DFT results

* Zr2TaTiSi8 (Cm): PBE density of states within about 0.4 eV of the Fermi level 0.358 states/eV per atom, energy of mixing from ZrTiSi4 and ZrTaSi4 in the Amm2 structure -4.750 meV/atom
* Mo7W (Im-3m), neutral Mo vacancy (next to 8 Mo), 32-atom cell: rSCAN density of states within about 0.4 eV of the Fermi level 0.600 states/eV per atom
* tetragonal Sc₂GaN₃ (#139), Zn_Ga defect, 1 in every 5 substituted: MACE-MPA-0 (machine-learned potential) substitution energy 0.41 eV
* triclinic In₄S₄TeSe (#1): PBE formation energy -0.44 eV/atom
* chalcopyrite BeSnP₂, (1 1 0) face, thickness t = 7.6 Å: PBE ionization energy 5.15 eV
* AlCl3, Se substituting for Cl in a sheet, under +1% of biaxial strain in its plane, 16.7% Se: LDA net spin moment of the cell 1 μB, largest spin moment on one atom 0.372 μB
* TaNbN2 (P-6m2), V substituting for Ta, 1 in 9: PBEsol density of states within about 0.4 eV of the Fermi level 0.207 states/eV per atom
* orthorhombic WTaSi₄ (#65): PBE formation energy -0.37 eV/atom
* orthorhombic bismuth selenoiodide (BiSeI) (#62): PET-MAD-S 1.6 (machine-learned potential) formation energy -0.57 eV/atom; vs lab value: formation enthalpy = -103 kJ/mol (at 298 K, by electromotive force measurements)
* orthorhombic VSnO₄ (#65): PBEsol density of states within about 0.2 eV of the Fermi level 0.315 states/eV per atom, spin polarisation near the Fermi level 99.99 %, largest spin moment on one atom 1.000 μB
* monoclinic Li₅SbO₅ (#12), neutral V_Li defect (site 2 of 3), 33-atom host supercell: PBEsol net spin moment of the cell 1 μB, largest spin moment on one atom 0.123 μB
* rhombohedral bismuth telluride (Bi₂Te₃) (#166): LDA (remark: doubtful: the gap is so narrow that the bands may be crossed or inverted) theoretical band gap 0.14 eV; vs lab value: band gap = 0.15 eV (rhombohedral tetradymite, spectroscopy)
* W3MoTe8 (Pmm2), neutral Mo-on-W antisite (site 2 of 3), 24-atom cell: HSE06@PBE theoretical widest gap near the Fermi level 1.168 eV, theoretical gap between filled and empty levels 1.168 eV
* Ga3AlN2P2 (P3m1): MACE-MPA-0 (machine-learned potential) elastic constant C44 46.48 GPa, Poisson's ratio (Hill average) 0.287, Vickers hardness (empirical estimate) 7.176 GPa
* orthorhombic cobalt monoboride (CoB) (#62), (0 1 0) face, thickness t = 9.1 Å: PBEsol work function 5.42 eV
* trigonal Mg₆Te₅Se (#157): r2SCAN+D3(BJ) formation energy -1.10 eV/atom
* Al₃GaTe₂SeS, two-dimensional structure: PET-OMAD-S+D3(BJ) (machine-learned potential) energy of mixing from Al4Te2SeS and Ga4Te2SeS as such sheets 11.42 meV/atom
* orthorhombic PtPdSi₂ (#26): PBE density of states within about 0.2 eV of the Fermi level 0.248 states/eV per atom
* A-lanthana, (0001) face, thickness t = 12.4 Å: LDA electron affinity 2.01 eV; vs lab value: La2O3 (P-3m1): electron affinity = 1.9 eV
* tetragonal copper indium telluride (CuInTe₂) (#115), two-dimensional structure, 5L: HSE06 electron affinity 3.89 eV
* tetragonal Fe₄Co (#139), (0 0 1) face, thickness t = 21.4 Å: AM05 density of states within about 0.2 eV of the Fermi level 0.875 states/eV per atom, spin polarisation near the Fermi level -38.44 %, largest spin moment on one atom 3.070 μB
* monoclinic Pb₃SnI₈ (#10), two-dimensional structure, 2L: LDA electron affinity 4.19 eV
* cubic Ba₂ZrTiO₆ (#225), neutral V_Ti defect, 40-atom host supercell: PBE (remark: doubtful: the moment doesn't fit the electron count, so bands are partly filled on this k-mesh) net spin moment of the cell 3.333 μB, largest spin moment on one atom 0.423 μB
* rhombohedral BiSbSeTe₂ (#160), two-dimensional structure, 3L: revPBE+D3(BJ) (remark: doubtful) electron affinity 4.48 eV
* rhombohedral Li₂HfMoO₆ (#146), Nb_Mo defect, 1 in every 4 substituted: optB88-vdW theoretical widest gap near the Fermi level 2.434 eV, theoretical gap between filled and empty levels 0.000 eV
* trigonal Nb₂CN (#164), (101̄0) face, thickness t = 5.2 Å: LDA (VWN) (remark: doubtful: it includes the strain energy of another functional's geometry) surface energy 2.74 J/m2
* HfTiSi2 (Pmn21), neutral Hf vacancy, 32-atom cell: r2SCAN density of states within about 0.4 eV of the Fermi level 0.406 states/eV per atom
* hexagonal CoAg (#187): RPBE longitudinal speed of sound in a polycrystal 4.286 km/s, transverse speed of sound in a polycrystal 2.140 km/s, elastic Debye temperature 288.2 K
* tetragonal niobium arsenide (NbAs) (#109), (1 0 0) face, thickness t = 6.9 Å: rev-vdW-DF2 (remark: doubtful: it includes the strain energy of another functional's geometry) surface energy 2.45 J/m2
* GaAl3N4 (P3m1), (11-20) surface, 4.7 Å film: PBE0@PBE theoretical band gap 3.77 eV; vs lab value: Al0.75Ga0.25N (alloy, wurtzite, P63mc): band gap = 5.25 eV (film, 300 K, deep-UV photoluminescence)
* Pb4SnS4Te (Cm), neutral Te interstitial, 30-atom cell: PBEsol (remark: doubtful) theoretical gap between filled and empty levels 0.082 eV
* O3-NaScO₂ (#166), Hf_Sc defect, 1 in every 7 substituted: LDA theoretical widest gap near the Fermi level 3.958 eV, theoretical gap between filled and empty levels 0.000 eV